First-principles data

- CoAu3In2 (space group Cm): HSEsol calculated energy band gap 0.0 eV
- Hf3Mn2Co2 (space group C2/m): GGA-PBEsol magnetic moment 1.0 μB per atom
- Hf2OCl5 (space group I4/mmm), +1% biaxial strain parallel to (001): r²SCAN mean atomic volume 28 Å3/atom
- Ba2AuN (space group Cmcm), +2% biaxial strain parallel to (001): r²SCAN calculated energy band gap 0.0 eV
- MgPd5Cd2 (space group I4/mmm): r²SCAN+rVV10 E_form -0.5 eV atom⁻¹
- double perovskite Ba2MgUO6: r²SCAN static relative permittivity 18
- InSbS2 (space group C2/m): PET-OMat-S (machine-learned potential) isotropic shear modulus μ (Hill approximation) 14.18 GPa, E_Hill 37.03 GPa, polycrystalline Poisson's ratio ν (Hill average) 0.306, polycrystalline longitudinal sound velocity 3.348 km/s, transverse acoustic velocity vT in polycrystalline form 1.770 km/s, Debye temperature from elastic constants 195.0 K
- NiAs-type titanium monotelluride (space group P6_3/mmc): HSE (remark: without LO-TO splitting) highest-frequency Γ mode without LO–TO splitting 259 cm-1
- RuCu2 (space group P-3m1): LDA (remark: doubtful: it includes the strain energy of another functional's geometry) E_form 0.2 eV atom⁻¹
- MoRu3 (space group Pmm2): revTPSS electronic density of states near the Fermi level (within about 0.2 eV) 0.915 states/eV per atom, mean magnitude of the group velocity on the Fermi surface 4.520 10⁵ m/s
- Zr4Si2CN (space group P-3m1), lattice fixed to that of Ti4Si2CN: HSE B0 401 GPa
- LaCuZnGe2 (space group I-4m2): r²SCAN mean atomic volume 19 Å3/atom
- B20 manganese monosilicide: GGA-PBEsol B0 219 GPa; vs observed: bulk modulus 164 GPa
- ordered PbS0.5Te0.5 (space group Cmmm): HSE mean atomic volume 30 Å3/atom
- Ga2ScAl3N4P2 (space group Cm), +2% biaxial strain in the (001) plane: MACE-MPA-0 (machine-learned potential) energy difference ΔE with respect to the unstrained lattice 5.756 meV atom⁻¹, half-trace of the in-plane stress tensor (compression negative) 2.965 GPa
- ordered In0.4Al0.6P (space group R3m), biaxially strained by +2% in the (0001) plane, cell otherwise fixed: GGA-PBEsol avg. NN distance rNN 2.431 Å, shortest P–neighbor distance in the first coordination shell 2.371 Å, distance from P to its farthest first-shell neighbor 2.569 Å
- NiMo2Si2 (space group C2/m): GGA-PBEsol electronic density of states near the Fermi level (within about 0.2 eV) 0.590 states/eV per atom
- Zr2Ru3IrSi2Ge (space group Amm2): PET-OMat-S (machine-learned potential) E_form -0.7 eV atom⁻¹
- KRbCd2Sb2Cl12 (space group C2), lattice fixed to that of KRbCd2Ir2Cl12: GGA-PBEsol effective mass of electrons 1.41 m_0
- Cr2CoGe (space group F-43m): r²SCAN (remark: doubtful) mean atomic volume 13 Å3/atom
- Sn3SiC (space group Cm): SevenNet-l3i5 (machine-learned potential) (remark: without LO-TO splitting) highest-frequency Γ mode without LO–TO splitting 708 cm-1
- ZnIn2SnP4 (space group Pmm2): vdW-DF2 calculated energy band gap 0.2 eV
- NbAu4 (space group I4/mmm): r²SCAN mean atomic volume 17 Å3/atom
- Sn3Ge2Si7 (space group Cm), uniaxially strained by -1.2% along [001]: GFN1-xTB (tight binding) mean atomic volume 24 Å3/atom